First-principles data

Au<sub>2</sub>SbSn (space group R-3m, No. 166) by optB88-vdW → volume per atom 24.7 Å3/atom
GaMgTiZn (space group Pmmm, No. 47) by PET-OMat-S (machine-learned potential) → volume per atom 16.4 Å3/atom
CsMnNaTe<sub>2</sub> (space group I-4m2, No. 119) by DFT (PBEsol) → volume per atom 33.8 Å3/atom
aluminium antimonide (AlSb) (space group P4<sub>2</sub>/mnm, No. 136) by DFT (PBEsol) → volume per atom 30.9 Å3/atom; vs experiment: AlSb (F-43m): volume = 28.86 Å³/atom (diffraction)
Al<sub>6</sub>As<sub>4</sub>GaP<sub>3</sub> (space group R3m, No. 160) by SCAN+rVV10 → volume per atom 21.6 Å3/atom
ordered Ba<sub>0.75</sub>Ca<sub>0.25</sub> (space group Pmm2, No. 25) by DFT (PBEsol) → volume per atom 52.8 Å3/atom
ordered Cs<sub>0.8</sub>K<sub>0.2</sub>F (space group I4, No. 79) by r²SCAN-L → volume per atom 25.3 Å3/atom
In<sub>2</sub>PdRhTi<sub>2</sub>Zn<sub>2</sub> (space group P-4m2, No. 115) by DFT (PBEsol) → volume per atom 15.8 Å3/atom
ordered Cd<sub>0.5</sub>Zn<sub>0.5</sub>Se<sub>0.5</sub>Te<sub>0.5</sub> (space group P3m1, No. 156), -3% equibiaxial strain in (0001) by Stillinger-Weber (force field) → volume per atom 26.9 Å3/atom
ordered In<sub>0.25</sub>Al<sub>0.75</sub>N (space group Pm, No. 6), -2% equibiaxial strain in (010) by DFT (PBEsol) → volume per atom 11.3 Å3/atom
GePb2Si2C4Sn (space group P1) by OFR2 → volume per atom 16.2 Å3/atom
Ba<sub>2</sub>BiO<sub>6</sub>Sn (space group Fm-3m, No. 225) by DFT (r2SCAN) → volume per atom 15.5 Å3/atom
MnN<sub>2</sub>Sn (space group I-42d, No. 122) by DFT (PBEsol) (remark: not the ground state) → volume per atom 13.9 Å3/atom
Ag2HgGeSe4 (space group I-42m) by BLYP+D3(BJ) → volume per atom 27.1 Å3/atom
ordered CsYMg<sub>0.5</sub>Zn<sub>0.5</sub>Se<sub>3</sub> (space group Amm2, No. 38) by PET-OMAD-S (machine-learned potential) → volume per atom 29.8 Å3/atom
Hf<sub>2</sub>N<sub>5</sub>TaW<sub>2</sub> (space group P3m1, No. 156) by OFR2 → volume per atom 10.9 Å3/atom
fcc platinum by DFT (r2SCAN) → volume per atom 15.3 Å3/atom; vs experiment: volume = 15.09 Å³/atom (diffraction)
CrN<sub>3</sub>Sc<sub>2</sub> (space group C2/m, No. 12) by DFT (PBEsol) → volume per atom 10.2 Å3/atom
ScGaN2 (space group R-3m), +1% uniaxial strain along [0001] by DFT (r2SCAN) → volume per atom 10.5 Å3/atom
ordered Mg<sub>0.8</sub>Hg<sub>0.2</sub>O (space group I4/m, No. 87) by hybrid DFT (HSE06) → volume per atom 10.4 Å3/atom
SbTeY<sub>2</sub> (space group C2/m, No. 12) by DFT (PBEsol) → volume per atom 28.3 Å3/atom
ordered MoSn<sub>1.5</sub>Si<sub>0.5</sub> (space group Fmm2, No. 42) by hybrid DFT (HSE06) → volume per atom 19.1 Å3/atom
MgSbSr (space group I4/mmm, No. 139), under an applied pressure of 4 GPa by SOGGA → volume per atom 26.4 Å3/atom
Rh<sub>4</sub>W (space group I4/mmm, No. 139) by MACE-MPA-0 (machine-learned potential) → volume per atom 14.5 Å3/atom
CuHf<sub>3</sub>N<sub>4</sub> (space group Pm-3m, No. 221) by PET-OMAD-S (machine-learned potential) → volume per atom 11.0 Å3/atom
BaNiO2 (space group Cmcm) by rigid-ion Morse (force field) (remark: doubtful: it relaxed to a cell whose proportions differ from the given one's by over 8%) → volume per atom 17.2 Å3/atom; vs experiment: volume = 15.66 Å³/atom (diffraction)
SnGe3SeTe3 (space group Pm) by r²SCAN+rVV10+SOC → volume per atom 28.3 Å3/atom
Hf2AlB6 (space group P6/mmm) by MACE-MPA-0 (machine-learned potential) → volume per atom 9.5 Å3/atom
PdSnTe2 (space group R-3m) by SG4 → volume per atom 24.5 Å3/atom
Pd<sub>2</sub>PtTi (space group P4/mmm, No. 123) by DFT (PBEsol) → volume per atom 14.6 Å3/atom
CGaTaTi (space group P-3m1, No. 164), +3% equibiaxial strain in (0001) by MACE-MPA-0 (machine-learned potential) → volume per atom 14.7 Å3/atom
AsB<sub>3</sub>PSb (space group P3m1, No. 156), under an applied pressure of 2 GPa by hybrid DFT (HSE06) → volume per atom 14.1 Å3/atom